DFT results

BLYP run on KVO₃ in No. 57 finished: a-axis lattice constant = 5.474 Å, cell length b = 11.070 Å, unit-cell edge length c = 5.796 Å [measured: a = 5.176, b = 10.794, c = 5.68 Å (diffraction, on the paper's own axes)]
BEEF-vdW run on TlSe-type TlInSe₂ finished: volume = 30.7 Å³ per atom [measured: volume 27.77 Å³/atom (diffraction)]
r2SCAN+D3 run on chalcostibite CuSbS₂ (remark: the highest polar mode's) finished: ω_TO(Γ) = 350 cm-1
vdW-DF2 run on Na₂SiO₃ in No. 36 finished: volume = 13.3 Å³ per atom [measured: volume 12.58 Å³/atom (diffraction)]
HSE06+D3 run on cubic SrF₂ finished: c33 = 129 GPa, c44 = 32.8 GPa, c66 = 32.8 GPa [measured: C44 31.87 GPa (single crystal, 300 K)]
r2SCAN+rVV10 run on beta-MnS in No. 216 finished: volume = 21.0 Å³ per atom [measured: volume 21.95 Å³/atom (diffraction)]
HSEsol run on Ni2Si in Pnma finished: volume = 10.4 Å³ per atom [measured: volume 10.87 Å³/atom (diffraction)]
PBE+D3 run on zinc-blende CdSe finished: calculated E_gap = 0.58 eV [measured: band gap 1.7 eV (zincblende, 300 K)]
revPBE+D3 run on LuCo3 in R-3m finished: total magnetic moment per atom = 0.91 μ_B/atom
r2SCAN meta-GGA run on LaAu₂Ge₂ in No. 139 finished: compressional wave velocity v_p = 3.73 km s⁻¹, transverse sound velocity = 1.86 km s⁻¹, Debye temperature (Θ_D) = 224 K
rVV10 run on jadarite NaLiHSiB₃O₈ finished: a-axis lattice constant = 6.769 Å, cell length b = 13.873 Å, unit-cell edge length c = 7.695 Å, crystallographic angle β = 124.07 deg
B3LYP run on Ba₂V₄Te₃O₁₈ in No. 15 (remark: it relaxed far from the starting structure) finished: calculated minimum direct band gap = 4.74 eV
PBE+D3 run on D024 HfPd₃ finished: volume = 15.6 Å³ per atom [measured: volume 15.57 Å³/atom (diffraction)]
optB86b-vdW run on W₅B₂₁ in No. 176 (remark: in the model cell's axes, which needn't be the real crystal's) finished: c11 = 608 GPa, c12 = 111 GPa, c13 = 149 GPa, c33 = 530 GPa, c44 = 258 GPa, c66 = 248 GPa
revPBE+D3 run on CdSb in No. 61 finished: E_f = 0.03 eV per atom [measured: formation enthalpy -14.4 kJ/mol, or -0.0746 eV/atom (298 K)]
CAM-B3LYP run on Ba₃InS₄Cl in No. 140, on the r2SCAN+rVV10 structure finished: calculated E_gap = 6.73 eV
GGA-PBE run on chalcopyrite ZnSnP₂ in No. 122 finished: bulk elastic modulus = 65 GPa [measured: bulk modulus 69.4 GPa (chalcopyrite, 298 K)]
HSEsol run on orthorhombic SrPbO₃ finished: E_f = -1.80 eV per atom [measured: formation enthalpy -949.4 kJ/mol, or -1.968 eV/atom (powder, 298.15 K, isoperibol solution calorimetry in 6M HCl)]
AM05 run on NH₄Cl in No. 215 finished: a-axis lattice constant = 3.839 Å
r2SCAN+D4 run on rhombohedral B₄C finished: total (electronic + ionic) dielectric constant = 8.7 [measured: static permittivity 10 (rhombohedral)]
BEEF-vdW run on Pb₂O₃ in No. 14 finished: a-axis lattice constant = 7.743 Å, cell length b = 5.803 Å, unit-cell edge length c = 8.004 Å, crystallographic angle β = 112.71 deg
DFT-LDA run on Ca3ZrSi2O9 in P21/c finished: a-axis lattice constant = 7.273 Å, cell length b = 10.050 Å, unit-cell edge length c = 10.254 Å, crystallographic angle β = 91.01 deg
revPBE+D3 run on Rb₃Nb₂AsSe₁₁ in No. 9 finished: volume = 27.9 Å³ per atom [measured: volume 29.12 Å³/atom (diffraction)]
HSE06 hybrid DFT run on Eu₃S₄ in No. 220 finished: calculated E_gap = 0.00 eV [measured: optical gap 1.7 eV (Th3P4 type, optical absorption edge)]